Crystal	Space group	System	Theory	Remark	Result	measured
CoNiSe2	P-3m1, No. 164	-	GGA-PBEsol	-	atomic volume 14.4 Å^3/atom	-
Ge2Sb2Se2Te3	Cm, No. 8	-1.5% equibiaxial strain in (100)	GGA-PBEsol	-	a 12.94 Å; lattice parameter b 5.750 Å; c 9.132 Å; D_calc 6.298 g/cm3; mean NN distance 2.729 Å; shortest Se–neighbor distance in the first coordination shell 2.533 Å	-
H4HfZr	Fd-3m, No. 227	-	DFT-LDA	doubtful: it includes the strain energy of another functional's geometry	formation enthalpy -0.72 eV/atom	-
AlCo	R-3m, No. 166	(0001) in-plane biaxial strain of +1%, no out-of-plane cell relaxation	MEAM (force field)	-	strain energy 2.586 meV/atom; average in-plane normal stress (+ tensile, − compressive) 3.061 GPa	-
AlLa2O6Sc	P4/mmm, No. 123	-	GGA-PBEsol	-	directionally averaged hole effective mass (harmonic mean) 0.749 m₀; elastic stiffness c11 357.4 GPa; elastic stiffness c12 97.96 GPa; elastic stiffness c13 100.7 GPa; elastic stiffness c33 367.8 GPa	-
Ba2ZnBiSb	Ima2	-1.2% biaxial strain in the (100) plane	DFT-LDA	-	strain energy 3.092 meV/atom; average in-plane normal stress (+ tensile, − compressive) -1.252 GPa	-
B20 NiSi	-	+1% [001] uniaxial strain	PET-OMat-S (machine-learned potential)	-	atomic volume 11.4 Å^3/atom	unstrained NiSi (Pnma): volume = 12.09 Å³/atom (diffraction)
Ca2TiVO6	P4/mmm	-	DFT-LDA	-	atomic volume 10.7 Å^3/atom	-
Al6AsP5	P3m1, No. 156	-	PBEsol+D3	doubtful: the result may have an error that comes from the set-up or the analysis	electron effective mass 0.31 m₀	-
PbCdSSe	Amm2	-	DFT-LDA	-	atomic volume 23.5 Å^3/atom	-
rock-salt InN	Fm-3m, No. 225	-	DFT-LDA	-	atomic volume 12.2 Å^3/atom	InN (P63mc): volume = 15.39 Å³/atom (diffraction)
SeSn	-	sheet, strained -2% along both in-plane axes	revPBE	doubtful: the cell's symmetry or starting geometry may have kept it from a lower structure	electron affinity 3.54 eV	-
BaCaW2S6	P4/mmm	on the lattice of SrCaW2S6	DFT-LDA	doubtful	electronic density of states near the Fermi level (within about 0.2 eV) 0.324 states/eV per atom	-
AlGaIn2O6	Cm, No. 8	-1.6% equibiaxial strain in (001)	GGA-PBEsol	-	strain energy 3.346 meV/atom; average in-plane normal stress (+ tensile, − compressive) -2.614 GPa	-
MoNb3O6	R3, No. 146	-	GGA-PBEsol	-	electronic density of states near the Fermi level (within about 0.2 eV) 0.626 states/eV per atom	-
Al3Ga2PAs4	R3m	-	PET-OMat-S (machine-learned potential)	-	atomic volume 23.1 Å^3/atom	-
BiO6Sn2Ta	Pmm2, No. 25	-	GGA-PBE	doubtful: it includes the strain energy of another functional's geometry	formation enthalpy -1.64 eV/atom	-
anatase O2Ti	-	+1% [110] uniaxial strain	Buckingham (force field)	-	lowest Γ-point phonon frequency excluding acoustic modes (imaginary reported as negative) 219.7 cm^-1	-
Al2GaSb3	Cc, No. 9	-	HSE06@PBE	-	computed E_gap 1.51 eV	-
Zr2Ga3Al3	I-4m2	+0.8% biaxial strain in the (001) plane	PET-OMAD-S (machine-learned potential)	-	atomic volume 16.9 Å^3/atom	-
ClHg2P	P3m1, No. 156	-	r2SCAN meta-GGA	-	electronic density of states near the Fermi level (within about 0.2 eV) 0.138 states/eV per atom	-
N3VW2	Pmn21, No. 31	-	GGA-PBE	-	atomic volume 9.8 Å^3/atom	-
CuTe	P63/mmc, No. 194	-	DFT-LDA	-	atomic volume 23.2 Å^3/atom	CuTe (Pmmn): volume = 22.45 Å³/atom (diffraction)
As3Cr2Mn	P-3m1, No. 164	-	GGA-PBEsol	-	atomic volume 15.2 Å^3/atom	-